* hexagonal LaBr3: r²SCAN mean atomic volume 31.8 Å3/atom [observed: volume = 30.98 Å³/atom (diffraction)]